Simulation summary

Formula; Symmetry; System; Functional; Remark; Result; experimental value
Al2TaNbO8; Immm, no. 71; -; DFT-r2SCAN; -; CBM effective mass 0.94 m₀; -
ZrAlB4; Pmmm, no. 47; +1% biaxial strain in the (001) plane; DFT-PBE; without LO-TO splitting; maximum zone-center phonon frequency (no LO-TO splitting) 932 cm^-1; -
Ge2Al2O5; P-3m1; on the lattice of Ge2Ga2O5; HSE06@PBE; -; calculated minimum direct band gap 1.685 eV; -
MoCrS2Se2; P3m1; -; GW (G₀W₀@PBEsol); -; calculated VBM–CBM gap 0.69 eV; -
quartz (silica); P3221, no. 154; +3.6% biaxial strain in the (0001) plane, other dimensions held; PET-OMat-S (machine-learned potential); -; "strain-induced change in total energy 9.731 meV atom⁻¹; average in-plane stress (σxx + σyy)/2 (tensile > 0) 3.349 GPa"; -
rock-salt rubidium bromide; -; -; MACE-MPA-0+D3(BJ) (machine-learned potential); -; cell volume per atom 40.4 A^3/atom; volume 40.65 Å³/atom (diffraction)
LaAgCoGe2; I-4m2, no. 119; -; DFT-PBEsol; -; formation energy -0.45 eV/atom; -
Ni; Fm-3m; +1.6% uniaxial strain along [001]; DFT-PBEsol; -; "D_calc 9.354 g cm⁻³; mean nearest-neighbour (NN) spacing 2.434 Å; shortest center-to-vertex distance in the Ni coordination polyhedron 2.434 Å; maximum distance from Ni to its first-shell neighbors 2.461 Å; average strain perpendicular to the loading direction -0.565 %"; unstrained Ni (fcc, Fm-3m): density 8.9 g/cm³ (298 K)
LiTi3Se6; P-3m1; -1.2% biaxial strain in the (0001) plane; PBE+D3(BJ); -; cell volume per atom 19.0 A^3/atom; -
Mn3IrN; Pm-3m, no. 221; -0.5% biaxial strain in the (001) plane; DFT-PBEsol; doubtful; cell volume per atom 10.2 A^3/atom; unstrained Mn3IrN (Pm-3m): volume 11.98 Å³/atom (diffraction)
PdAuSn8; C222, no. 21; +1% biaxial strain in the (001) plane; MACE-MPA-0 (machine-learned potential); -; cell volume per atom 25.6 A^3/atom; -
Sn4Se5Te3; P3m1, no. 156; -; PBE+D3(BJ); -; cell volume per atom 26.6 A^3/atom; -
Ge5Si3C2; R3m; +3% biaxial strain in the (0001) plane, other dimensions held; GFN1-xTB (tight binding); -; electronic DOS in a window of about ±0.2 eV centered on the Fermi energy 0.093 states/eV per atom; -
MgGeO2; Amm2, no. 38; at 5 GPa; PET-OMat-S (machine-learned potential); -; cell volume per atom 11.3 A^3/atom; -
HfNbC2; P4/mmm, no. 123; -; DFT-PBE; -; "D_calc 10.35 g cm⁻³; mean nearest-neighbour (NN) spacing 2.272 Å; a-axis lattice constant 3.230 Å; c 4.545 Å; average nearest-neighbor distance at the 6-coordinate Hf site 2.280 Å"; -
NaYAsBr; R3m, no. 160; -; DFT (LDA); -; "lowest zone-center optical phonon frequency (negative if imaginary) 75.49 cm^-1; ⟨ε∞⟩ 6.841"; -
iron palladium (FePd); Pm-3m, no. 221; -; PET-OMat-S (machine-learned potential); not the ground state; cell volume per atom 14.1 A^3/atom; -
niccolite (nickel arsenide); -; at 5 GPa; DFT-PBEsol; without LO-TO splitting; maximum zone-center phonon frequency (no LO-TO splitting) 316 cm^-1; -
nickel monosilicide (NiSi); Pmmn, no. 59; -0.75% uniaxial strain along [100]; PET-OMat-S (machine-learned potential); -; "strain-induced change in total energy 0.153 meV atom⁻¹; axial stress under uniaxial loading (tensile positive) -0.713 GPa"; -
HfSc3N4; Pm-3m, no. 221; +3% uniaxial strain along [001]; MACE-MPA-0 (machine-learned potential); -; "strain-induced change in total energy 11.36 meV atom⁻¹; axial stress under uniaxial loading (tensile positive) 10.12 GPa"; -
2H-aluminum nitride; -; +1.6% uniaxial strain along [0001]; PET-OMat-S (machine-learned potential); -; "strain-induced change in total energy 2.779 meV atom⁻¹; axial stress under uniaxial loading (tensile positive) 5.333 GPa"; -
GeBiSbTe4; I-4m2; -; WC; -; formation energy -0.01 eV/atom; -
2H-copper gallium oxide; P63/mmc, no. 194; +3% biaxial strain in the (0001) plane, other dimensions held; DFT-PBE; doubtful; directionally averaged hole effective mass (harmonic mean) 3.422 m₀; -
Al4AsSb3; Amm2, no. 38; -; PBE+D3(BJ); -; formation energy -0.16 eV/atom; -
LaNbO3; Pm-3m, no. 221; -; DFT-r2SCAN; -; cell volume per atom 13.3 A^3/atom; -
zinc-blende ZnS; F-43m, no. 216; -1% biaxial strain in the (111) plane; DFT-r2SCAN; -; calculated VBM–CBM gap 2.75 eV; unstrained ZnS (zincblende, F-43m): band gap 3.8 eV (direct)
HfTiSi4; F222; at 5 GPa; PET-OMat-S (machine-learned potential); -; cell volume per atom 14.7 A^3/atom; -
GaSe; -; sheet; DFT-PBE; -; electron affinity 3.82 eV; -
Mg7ZnO8; Cmmm, no. 65; -1.5% uniaxial strain along [100]; PET-OMAD-S+D3(BJ) (machine-learned potential); -; cell volume per atom 9.1 A^3/atom; -
ZrMoS5; I4mm, no. 107; at 6 GPa; DFT-PBE; -; electronic DOS in a window of about ±0.2 eV centered on the Fermi energy 0.448 states/eV per atom; -
Pt3Se4Te2; P3m1, no. 156; +1% biaxial strain in the (0001) plane; rev-vdW-DF2; -; "electronic DOS in a window of about ±0.2 eV centered on the Fermi energy 0.345 states/eV per atom; strain-induced change in total energy 2.167 meV atom⁻¹; average in-plane stress (σxx + σyy)/2 (tensile > 0) 1.591 GPa"; -
Al2SeS; P3m1, no. 156; +0.8% biaxial strain in the (0001) plane; PBE+D3(BJ); -; cell volume per atom 23.1 A^3/atom; -